DFT results

We ran DFT (PBE) on Cu1 Mg2 O3 (No. 71) (+0.8% uniaxial strain along [010]) and found that its lattice parameter along the a axis is 3.010 Å, its lattice parameter b is 4.277 Å, its lattice parameter c is 9.004 Å, its crystal density is 4.589 g/cm^3, its mean nearest-neighbor separation is 2.116 Å and its shortest Mg–neighbor distance in the first coordination shell is 2.109 Å.

We ran PBE+D3(BJ) on Hf1 Pt1 Se6 V1 (No. 156) (+2% biaxial strain in the (11-20) plane) and found that its lattice parameter along the a axis is 3.690 Å, its lattice parameter c is 17.06 Å, its crystal density is 7.525 g/cm^3, its mean nearest-neighbor separation is 2.566 Å, its shortest V–neighbor distance in the first coordination shell is 2.532 Å and its largest V–ligand distance in the first coordination shell is 2.575 Å.

When S1 Se1 W1 (No. 187) (at 1 GPa) is calculated with PBE+D3(BJ), the lattice parameter along the a axis is 3.203 Å, the lattice parameter c is 12.30 Å, the crystal density is 8.959 g/cm^3, the mean nearest-neighbor separation is 2.468 Å and the ⟨d⟩ from the W site to its 6 NNs is 2.468 Å.

We ran DFT (PBE) on Ge1 Si2 (No. 15) (-3.6% biaxial strain in the (001) plane) and found that its lattice parameter along the a axis is 11.33 Å, its lattice parameter b is 6.543 Å, its lattice parameter c is 7.567 Å, its crystal density is 3.521 g/cm^3, its mean nearest-neighbor separation is 2.325 Å and its shortest Si–neighbor distance in the first coordination shell is 2.302 Å.

When B10 Nd2 Ni1 (No. 55) is calculated with DFT (PBE), the lattice parameter along the a axis is 5.627 Å, the lattice parameter b is 11.23 Å and the lattice parameter c is 4.195 Å. Experiment gives it a = 5.614, b = 11.192, c = 4.177 Å (powder X-ray diffraction, on the paper's own axes).

We ran DFT (PBEsol) on wurtzite aluminum phosphide (+2% uniaxial strain along [11-20]) and found that its lattice parameter along the a axis is 3.860 Å, its lattice parameter c is 6.317 Å, its crystal density is 2.330 g/cm^3, its mean nearest-neighbor separation is 2.367 Å, its shortest P–neighbor distance in the first coordination shell is 2.367 Å and its largest P–ligand distance in the first coordination shell is 2.380 Å. Experimentally, unstrained AlP (zincblende, F-43m) has a density of 2.401 g/cm³.

We ran DFT (PBE) on Cd1 Se1 Te1 Zn1 (No. 156) and found that its lattice parameter along the a axis is 4.352 Å, its lattice parameter c is 14.39 Å, its crystal density is 5.410 g/cm^3 and its mean nearest-neighbor separation is 2.615 Å.

When barium dititanate (BaTi₂O₅) (No. 12) (-3% biaxial strain in the (001) plane) is calculated with DFT (PBE), the lattice parameter along the a axis is 16.52 Å, the lattice parameter b is 3.788 Å, the lattice parameter c is 10.12 Å, the crystal density is 5.041 g/cm^3, the mean nearest-neighbor separation is 1.965 Å and the shortest O–neighbor distance in the first coordination shell is 1.742 Å. Experiment gives unstrained BaTi2O5 (monoclinic, C2) a density of 5.2 g/cm³ (single crystal).

We ran DFT (PBEsol) on Al4 Cu1 Ru1 (No. 11) (-1.5% uniaxial strain along [001]) and found that its lattice parameter along the a axis is 4.137 Å, its lattice parameter b is 5.648 Å, its lattice parameter c is 8.153 Å, its crystal density is 4.759 g/cm^3, its mean nearest-neighbor separation is 2.469 Å and its shortest Al–neighbor distance in the first coordination shell is 2.459 Å.

When Cu1 In1 Pd2 (No. 187) (at 4 GPa) is calculated with r2SCAN meta-GGA, the lattice parameter along the a axis is 2.916 Å, the lattice parameter c is 16.88 Å, the crystal density is 10.45 g/cm^3, the mean nearest-neighbor separation is 2.646 Å and the ⟨d⟩ from the In site to its 12 NNs is 2.818 Å.

When Mo2 N5 Si2 V1 (No. 160) (+1.5% uniaxial strain along [0001]) is calculated with DFT (PBEsol), the lattice parameter along the a axis is 2.749 Å, the lattice parameter c is 40.45 Å, the crystal density is 6.945 g/cm^3, the mean nearest-neighbor separation is 1.981 Å, the shortest V–neighbor distance in the first coordination shell is 2.067 Å and the largest V–ligand distance in the first coordination shell is 2.244 Å.

We ran DFT (PBE) on ScGaN2 (P4/mmm) (at 6 GPa) and found that its lattice parameter along the a axis is 3.088 Å, its lattice parameter c is 4.396 Å, its crystal density is 5.652 g/cm^3, its mean nearest-neighbor separation is 2.184 Å, its shortest Ga–neighbor distance in the first coordination shell is 2.184 Å and its largest Ga–ligand distance in the first coordination shell is 2.198 Å.